{"compound": "GeO₆SiSn", "space_group": "P312", "system": "ε_biax = -3% in the (0001) plane", "method": "HSE06", "remark": "without LO-TO splitting", "highest optical phonon frequency at Γ [cm⁻¹]": 837}
{"compound": "Cu2AlInSe4", "space_group": "I-4", "method": "PBEsol+D3", "atomic volume [Å³ per atom]": 22.7}
{"compound": "Cd₂Zn", "space_group": "Fm-3m", "method": "PBEsol", "intrinsic resistivity at 300 K [μΩ·cm]": 5.3}
{"compound": "AlO₄W", "space_group": "Cmmm", "method": "PBEsol", "lowest optical phonon frequency at Γ (imaginary shown as negative) [cm⁻¹]": 150.3}
{"compound": "AsCu₃S₄", "space_group": "P-43m", "system": "[110] axis strained uniaxially by +2%", "method": "WC", "density of states within about 0.2 eV of the Fermi energy [states/eV per atom]": 0.360}
{"compound": "Ag₄Cl₂CuN", "space_group": "Immm", "method": "BEEF-vdW", "density of states within about 0.2 eV of the Fermi energy [states/eV per atom]": 0.147}
{"compound": "hafnium disilicide", "space_group": "Cmcm", "system": "constrained to the NbSi₂ lattice", "method": "AM05", "density of states within about 0.2 eV of the Fermi energy [states/eV per atom]": 0.182}
{"compound": "AlAs₂Ga₃Sb₂", "space_group": "R3m", "system": "[1-100] axis strained uniaxially by +1%", "method": "GAM", "energy relative to the unstrained structure [meV/atom]": 0.513, "uniaxial tensile stress (negative in compression) [GPa]": 0.746}
{"compound": "orthorhombic platinum monogermanide", "method": "mBEEF", "density of states within about 0.2 eV of the Fermi energy [states/eV per atom]": 0.235}
{"compound": "B₂FeInO₆", "space_group": "R-3", "system": "[11-20] axis strained uniaxially by +2%", "method": "PBEsol", "remark": "not the ground state", "magnetization M [μB/atom]": 0.50}
{"compound": "KLiTa2O6", "space_group": "Fm-3m", "method": "BLYP", "bulk elastic modulus [GPa]": 182}
{"compound": "GdTaO4", "space_group": "P2/c", "method": "r2SCAN", "atomic volume [Å³ per atom]": 12.6, "lab value": "volume 12.61 Å³/atom (diffraction)"}